Simulation summary

When PbSnO3 (R3c) is calculated with PBEsol, the volume per atom is 13.6 Å³ per atom. When PbSnO3 (Fd-3m) is measured, the volume is 15.39 Å³/atom (diffraction). When Fe (I4/mmm) is calculated with MEAM (force field) (remark: doubtful: it relaxed to a cell whose proportions differ from the given one's by over 8%), the volume per atom is 11.8 Å³ per atom. When Fe (Im-3m) is measured, the volume is 11.76 Å³/atom (298 K, diffraction). We ran SevenNet-0+D3(BJ) (machine-learned potential) on ordered ScIn0.5Ga0.5O3 (P-6m2) and found that its volume per atom is 12.2 Å³ per atom. We ran PET-MAD-S 1.6 (machine-learned potential) on Pb2STe (P4/nmm) (at 3 GPa) and found that its volume per atom is 29.2 Å³ per atom. When C (Fd-3m) is calculated with PW91, the volume per atom is 5.7 Å³ per atom. Experiment gives it a volume of 5.67 Å³/atom (323 K, diffraction). We ran LAK on Sr2ScNbO6 (I4/m) ([100] axis strained uniaxially by +3%) and found that its volume per atom is 13.6 Å³ per atom. We ran PBE+U on Tl2CoSiO4 (Pc) and found that its volume per atom is 15.8 Å³ per atom. We ran r2SCAN on ordered Sn0.25Si0.25Ge0.5 (P3m1) and found that its volume per atom is 25.0 Å³ per atom. We ran PBEsol on Pb2Mg3S4Se (Imm2) and found that its volume per atom is 27.5 Å³ per atom. We ran r2SCAN on ordered Cd0.75Zn0.25Te0.5Se0.5 (Amm2) and found that its volume per atom is 30.3 Å³ per atom. We ran GFN1-xTB (tight binding) on Ge3Si7 (I-4m2) and found that its volume per atom is 22.6 Å³ per atom. When ordered Hg0.5Zn0.5Se (P-3m1) is calculated with PBEsol+D3(BJ), the volume per atom is 23.5 Å³ per atom. When W4SeS7 (Cm) (-3% biaxial strain in the (100) plane) is calculated with GFN1-xTB (tight binding) (remark: doubtful: it relaxed to a cell whose proportions differ from the given one's by over 8%), the volume per atom is 16.4 Å³ per atom. When AlB2-type TaB2 (P6/mmm) is calculated with LDA, the volume per atom is 8.9 Å³ per atom. In the lab, TaB2 (P6/mmm) shows a volume of 8.81 Å³/atom (diffraction). When zinc-blende GaN is calculated with PBE, the volume per atom is 11.8 Å³ per atom. Measurements on GaN (P63mc) find a volume of 11.52 Å³/atom (diffraction). We ran PBE+U on Na2AgFeO3 (P2_1/c) and found that its volume per atom is 15.1 Å³ per atom. When alpha-LiAlO2 (R-3m) (-0.75% biaxial strain in the (0001) plane) is calculated with PBEsol, the volume per atom is 7.9 Å³ per atom. Experimentally, unstrained LiAlO2 (P41212) has a volume of 10.43 Å³/atom (345 K, diffraction). We ran PET-OMat-S (machine-learned potential) on Co6Pd (C2/m) and found that its volume per atom is 11.6 Å³ per atom. When ordered HfVSi1.5Ge0.5 (Pm) is calculated with PET-MAD-S 1.6 (machine-learned potential), the volume per atom is 15.3 Å³ per atom. When Pb4SSeTe2 (Pmm2) is calculated with PBE, the volume per atom is 31.9 Å³ per atom. We ran LAK on ordered W0.5Mo0.5 (Cmmm) ((001) in-plane biaxial strain of -2.4%) and found that its volume per atom is 15.8 Å³ per atom. We ran PBE on Ba2CaWO6 (I4/m) (+1.2% biaxial strain in the (110) plane) and found that its volume per atom is 15.4 Å³ per atom. Experiment gives unstrained Ba2CaWO6 (I4/m) a volume of 14.76 Å³/atom (diffraction). We ran PBEsol on TiCo (Pm-3m) (at 12 GPa) and found that its volume per atom is 11.9 Å³ per atom. We ran GFN1-xTB (tight binding) on γ-AgI ((001) in-plane biaxial strain of -1.5%) and found that its volume per atom is 35.7 Å³ per atom. Experimentally, unstrained AgI (F-43m) has a volume of 34.31 Å³/atom (diffraction).